First-principles data

Formula  Symmetry  measured  Functional  Result
NaAgSc2Se4  R-3m, #166  -  AFQMC on the volume (with the RPA's size correction)  volume by AFQMC 22.19 Å³ per atom; correction by AFQMC to the volume -1.4 %; bulk modulus by AFQMC 59 GPa
alpha-aluminium oxide  -  volume = 8.48 Å³/atom (diffraction), bulk modulus = 250 GPa (ceramic, hot-pressed, density 3.92 g/cm3, ultrasonic velocity)  AFQMC on the volume (with the RPA's size correction)  volume by AFQMC 8.58 Å³ per atom; correction by AFQMC to the volume 0.9 %; bulk modulus by AFQMC 244 GPa
strontium dicarbide  R-3m, #166  SrC2 (I4/mmm): volume = 19.09 Å³/atom (diffraction)  AFQMC on the volume (with the RPA's size correction)  volume by AFQMC 16.43 Å³ per atom; correction by AFQMC to the volume -1.1 %; bulk modulus by AFQMC 53 GPa
ZrGeSiO6  P312, #149  -  AFQMC on the volume (with the RPA's size correction and r²SCAN's curve)  volume by AFQMC 9.89 Å³ per atom; bulk modulus by AFQMC 253 GPa
AlWO4  C2/m, #12  volume = 9.78 Å³/atom (diffraction)  AFQMC on the volume (with the RPA's size correction)  volume by AFQMC 9.88 Å³ per atom; correction by AFQMC to the volume -0.2 %; bulk modulus by AFQMC 266 GPa
Fr2Te  Fm-3m, #225  -  AFQMC on the volume (with the RPA's size correction and r²SCAN+rVV10's curve)  volume by AFQMC 60.61 Å³ per atom; bulk modulus by AFQMC 11 GPa
HgCdO2  R-3m, #166  HgCdO2 (C2/m): volume = 15.04 Å³/atom (diffraction)  AFQMC on the volume (with the RPA's size correction)  volume by AFQMC 16.41 Å³ per atom; correction by AFQMC to the volume 1.8 %; bulk modulus by AFQMC 81 GPa
orthorhombic beryllium silicon nitride  Pna21, #33  volume = 8.36 Å³/atom (diffraction)  AFQMC on the volume (with the RPA's size correction and r²SCAN's curve)  volume by AFQMC 8.37 Å³ per atom; bulk modulus by AFQMC 234 GPa
aluminium orthoborate  C2/c, #15  AlBO3 (R-3c): volume = 7.91 Å³/atom (diffraction), bulk modulus = 207.2 GPa (synchrotron powder XRD in a diamond anvil cell at room temperature)  AFQMC on the volume (with the RPA's size correction)  volume by AFQMC 7.50 Å³ per atom; correction by AFQMC to the volume 0.1 %; bulk modulus by AFQMC 258 GPa
Y2MgAl4TiO12  Pm, #6  -  AFQMC on the volume (with the RPA's size correction)  volume by AFQMC 9.58 Å³ per atom; correction by AFQMC to the volume 0.2 %; bulk modulus by AFQMC 210 GPa
schiavinatoite (NbBO4)  -  volume = 8.81 Å³/atom (diffraction)  AFQMC on the volume (with the RPA's size correction)  volume by AFQMC 8.80 Å³ per atom; correction by AFQMC to the volume -0.9 %; bulk modulus by AFQMC 288 GPa
Ag2Th2N2TeSe  P4mm, #99  -  AFQMC on the volume (with the RPA's size correction)  volume by AFQMC 20.77 Å³ per atom; correction by AFQMC to the volume -1.4 %; bulk modulus by AFQMC 81 GPa
cubic caesium germanium iodide  Pm-3m, #221  CsGeI3 (R3m): volume = 42.79 Å³/atom (293 K, diffraction)  AFQMC on the volume (with the RPA's size correction and r²SCAN's curve)  volume by AFQMC 40.96 Å³ per atom; bulk modulus by AFQMC 21 GPa
TiGeO4  Cmmm, #65  -  AFQMC on the volume (with the RPA's size correction)  volume by AFQMC 9.87 Å³ per atom; correction by AFQMC to the volume -0.1 %; bulk modulus by AFQMC 235 GPa
thortveitite (Sc2Si2O7)  C2/m  volume = 11.47 Å³/atom (diffraction)  AFQMC on the volume (with the RPA's size correction)  volume by AFQMC 11.48 Å³ per atom; correction by AFQMC to the volume -0.2 %; bulk modulus by AFQMC 173 GPa
BaTh2O2N2  R-3m, #166  -  AFQMC on the volume (with the RPA's size correction)  volume by AFQMC 17.72 Å³ per atom; correction by AFQMC to the volume -0.3 %; bulk modulus by AFQMC 135 GPa